DFT results

compound & space group & system & functional & cell volume per atom [A^3/atom] & measured \\
\hline
C₄H₈N₁₀O₈ & No. 2 & (001) biaxial strain, ε = -1.5% & r2SCAN+D3(BJ) & 9.3 & unstrained C4H8N10O8 (P-1): volume = 9.79 Å³/atom (296 K, diffraction) \\
AlGeTaO₆ & No. 102 & - & MACE-MPA-0 (machine-learned potential) & 10.3 & - \\
Ba₂CoAl & No. 160 & - & PET-OMat-S (machine-learned potential) & 35.3 & - \\
Cr₈Ir & No. 139 & - & r2SCAN & 11.7 & - \\
C4H4GaI3N2 & P-1 & +1.6% biaxial strain in the (001) plane & rVV10 & 19.5 & unstrained C4H4GaI3N2 (P-1): volume = 19.56 Å³/atom (123 K, diffraction) \\
TeO₂Cl₂ & No. 43 & - & HSE06+D3(BJ) & 24.1 & - \\
Sc3In2N5 & Immm & +3% biaxial strain in the (100) plane & r2SCAN & 12.5 & - \\
C₁₀H₂₀MgO₁₂ & No. 2 & - & HSE06+D3(BJ) & 8.5 & volume = 8.84 Å³/atom (296 K, diffraction) \\